Formula; Symmetry; System; Theory; Calculated band gap [eV]; lab value
InGaAl₂Sb₄; P4̄m2; -; r2SCANh; 1.25; -
Mg₂InPN₄; Pmn2₁; -; DD-RSH-CAM; 3.99; -
β-silver aluminum oxide; -; -; PBEsol+D3(BJ); 0.74; band gap 2.8 eV (powder)
ScNi₄Ga; F4̄3m; -; DFT (LDA); 0.00; -
ordered AlP₀.₅As₀.₅; R3m; biaxially strained by +2.25% in the (0001) plane; RS-DDH; 2.02; -
Mg2SSe; R-3m; -; hybrid DFT (HSE06); 2.88; -
Fe₃Co₄Ge; P4/mmm; under 8 GPa; DFT (r2SCAN); 0.00; -
La4AsPCl4; C2/m; -; r2SCAN+D3(BJ); 0.00; -